DFT results

Compound & Symmetry & System & Functional & Remark & Least direct gap by G0W0 from r2SCAN [eV] & Excess of the least direct gap over the band gap by G0W0 from r2SCAN [eV] & experiment \\
\hline
Ruddlesden-Popper Sr$_2$TiO$_4$ & I4/mmm & start: r²SCAN & G₀W₀@r²SCAN & - & 4.30 & 0.29 & - \\
Cd$_2$GeO$_4$ & Pnma & start: r²SCAN & G₀W₀@r²SCAN & - & 3.66 & 0.00 & - \\
Zr2ON2 & C2/m & start: r²SCAN & G₀W₀@r²SCAN & - & 3.19 & 0.28 & - \\
Hf$_3$O$_3$N$_2$ & Cmcm & start: r²SCAN & G₀W₀@r²SCAN & - & 5.17 & 0.18 & - \\
K$_2$PbTe$_2$ & Cmc2$_1$ & start: r²SCAN & G₀W₀@r²SCAN & - & 2.03 & 0.14 & - \\
Na$_2$AsS$_3$ & C2/m & start: r²SCAN & G₀W₀@r²SCAN & - & 4.24 & 0.30 & - \\
MgGa$_2$GeN$_4$ & I-42m & start: r²SCAN & G₀W₀@r²SCAN & - & 3.81 & 0.00 & - \\
bismuthinite (Bi$_2$S$_3$) & Pnma & start: r²SCAN & G₀W₀@r²SCAN & - & 2.01 & 0.04 & Bi2S3 (Pnma): smallest direct gap = 1.7 eV (electrodeposited film) \\
3R-WS$_2$ & R3m & start: r²SCAN & G₀W₀@r²SCAN & - & 2.32 & 0.72 & smallest direct gap = 2.06 eV (3R, 77 K, A exciton transition energy, exciton binding not added) \\
CsTaS$_3$ & P6$_3$mc & start: r²SCAN & G₀W₀@r²SCAN & - & 1.49 & 0.00 & - \\
ZrS2 & P-3m1 & start: r²SCAN & G₀W₀@r²SCAN & - & 2.40 & 0.81 & - \\
Rh2O3(II)-type Ga$_2$O$_3$ & - & start: r²SCAN & G₀W₀@r²SCAN & - & 5.15 & 0.19 & Ga2O3 (β, C2/m): smallest direct gap = 4.9 eV (ARPES) \\
double perovskite Sr$_2$ScSbO$_6$ & P2$_1$/c & start: r²SCAN & G₀W₀@r²SCAN & - & 6.57 & 0.00 & - \\
In2GeTe & I-42d & start: r²SCAN & G₀W₀@r²SCAN & - & 0.31 & 0.00 & - \\
rhombohedral Bi$_2$Te$_3$ & - & start: r²SCAN & G₀W₀@r²SCAN & - & 0.89 & 0.00 & smallest direct gap = 0.18 eV \\
GaAl2N3 & Cm & start: r²SCAN & G₀W₀@r²SCAN & - & 5.23 & 0.00 & GaAl2N3 (alloy, P63mc): band gap = 4.87 eV (film, optical transmittance and reflectance) \\
antifluorite Na$_2$O & - & start: r²SCAN & G₀W₀@r²SCAN & - & 4.53 & 0.00 & - \\
RbYS2 & R-3m & start: r²SCAN & G₀W₀@r²SCAN & - & 4.80 & 0.74 & - \\
ZnAlAsSe & R3m & start: r²SCAN & G₀W₀@r²SCAN & - & 2.85 & 0.00 & - \\
Ba$_3$Ho$_2$O$_6$ & I4/mmm & - & G₀W₀@r²SCAN & 4f levels left out & 4.41 & 0.00 & - \\
HfSe$_2$ & P-3m1 & start: r²SCAN & G₀W₀@r²SCAN & - & 2.33 & 1.18 & smallest direct gap = 2.02 eV (1T, reflectivity) \\
rutile SnO2 & P42/mnm & start: r²SCAN & G₀W₀@r²SCAN & - & 3.31 & 0.00 & band gap = 3.6 eV (n-type) \\
MgIn$_2$Se$_2$S$_2$ & R-3m & start: r²SCAN & G₀W₀@r²SCAN & - & 2.59 & 0.02 & - \\
CsYHgSe$_3$ & Cmcm & start: r²SCAN & G₀W₀@r²SCAN & - & 2.83 & 0.00 & band gap = 2.54 eV (single crystal, (001) face, single-crystal optical absorption) \\
MgCdSi2As4 & I-4 & start: r²SCAN & G₀W₀@r²SCAN & - & 2.12 & 0.03 & - \\
P4S4 & P21/c & start: r²SCAN & G₀W₀@r²SCAN & - & 3.36 & 0.16 & - \\
BaNiF$_6$ & R-3m & start: r²SCAN & G₀W₀@r²SCAN & - & 5.10 & 0.02 & - \\
Al$_2$BiP & I-42d & start: r²SCAN & G₀W₀@r²SCAN & - & 1.68 & 0.00 & - \\
Ga2SnTe & I-42d & start: r²SCAN & G₀W₀@r²SCAN & - & 0.63 & 0.00 & - \\
Ca$_3$MoO$_6$ & R-3 & start: r²SCAN & G₀W₀@r²SCAN & - & 4.58 & 0.00 & - \\
α-SrAl$_2$O$_4$ & - & start: r²SCAN & G₀W₀@r²SCAN & - & 7.41 & 0.09 & band gap = 6.5 eV \\
LuInO$_3$ & P6$_3$cm & start: r²SCAN & G₀W₀@r²SCAN & - & 4.02 & 0.26 & - \\